Simulation summary

When YNbO4 (yttrium niobium oxide) in #4 is calculated with GW (G₀W₀@PBE), the computed Eg is 3.97 eV. When YNbO4 (C2/c) is measured, the band gap is 4.1 eV (powder, absorption edge and luminescence excitation).

We ran HSEsol on a free-standing 2D crystal of CuI (copper iodide) (+1.5% uniaxial strain in its plane, at right angles to a shortest lattice vector) and found that its computed Eg is 3.38 eV.

When Si2GeO6 in #21 (+2% biaxial strain in the (001) plane) is calculated with HSE06@PBE, the computed smallest direct gap is 6.417 eV.

When K2AuInCl6 in Fm-3m is calculated with r2SCAN, the crystallographic density Dx is 3.582 g/cm³, the mean NN distance is 2.770 angstrom, the lattice parameter along the a axis is 10.38 angstrom and the mean distance between the indium site and the 6 closest atoms is 2.529 angstrom.